Simulation summary

Pb2SSe [P4/nmm], -1.6% uniaxial strain along [001] | GGA-PBEsol | average volume per atom: 27 Å3/atom
NiPt [Pm-3m, no. 221] | EAM (force field) | average volume per atom: 12 Å3/atom
CaSbBr [Fdd2, no. 43] | AM05 | average volume per atom: 31 Å3/atom
YAu2Tl [Fm-3m] | LDA | average volume per atom: 20 Å3/atom
V₄NbN₅ [R-3m, no. 166] | r²SCAN | average volume per atom: 9 Å3/atom
MnZn [Pm-3m, no. 221] | PW91 (remark: not the ground state) | average volume per atom: 13 Å3/atom; vs measured: volume 14.47 Å³/atom (diffraction)
WTiSSe₃ [P3m1, no. 156], ε_biax = -3% in the (0001) plane | PBE+D3(BJ) | average volume per atom: 19 Å3/atom
Ru [Im-3m] | PET-OMat-S (machine-learned potential) | average volume per atom: 14 Å3/atom; vs measured: Ru (P63/mmc): volume 13.55 Å³/atom (diffraction)
cubic BaTiO3 [Pm-3m], +1.2% biaxial strain in the (001) plane | r²SCAN | average volume per atom: 13 Å3/atom; vs measured: unstrained BaTiO3 (Pm-3m): volume 12.86 Å³/atom (diffraction)
akimotoite (MgSiO₃) [R-3, no. 148], ε_biax = -3% in the (0001) plane | rigid-ion Morse (force field) | average volume per atom: 9 Å3/atom; vs measured: unstrained MgSiO3 (R-3): volume 8.75 Å³/atom (diffraction)
AlGa₂N₃ [Cm, no. 8] | GGA-PBEsol | average volume per atom: 11 Å3/atom
ordered Cd₀.₅Zn₀.₅Te [R-3m, no. 166] | PET-OMAD-S (machine-learned potential) | average volume per atom: 25 Å3/atom
PtPdGeSi [Pm, no. 6], ε_biax = +1% in the (010) plane | GGA-PBEsol | average volume per atom: 15 Å3/atom
HgSnBi₂ [R3m, no. 160] | PET-MAD-S 1.6 (machine-learned potential) | average volume per atom: 39 Å3/atom
zinc-blende HfC [F-43m] | PET-MAD-S 1.6 (machine-learned potential) | average volume per atom: 16 Å3/atom
B2 MnPd [Pm-3m, no. 221] | r²SCAN (remark: not the ground state) | average volume per atom: 15 Å3/atom; vs measured: volume 15.63 Å³/atom (diffraction)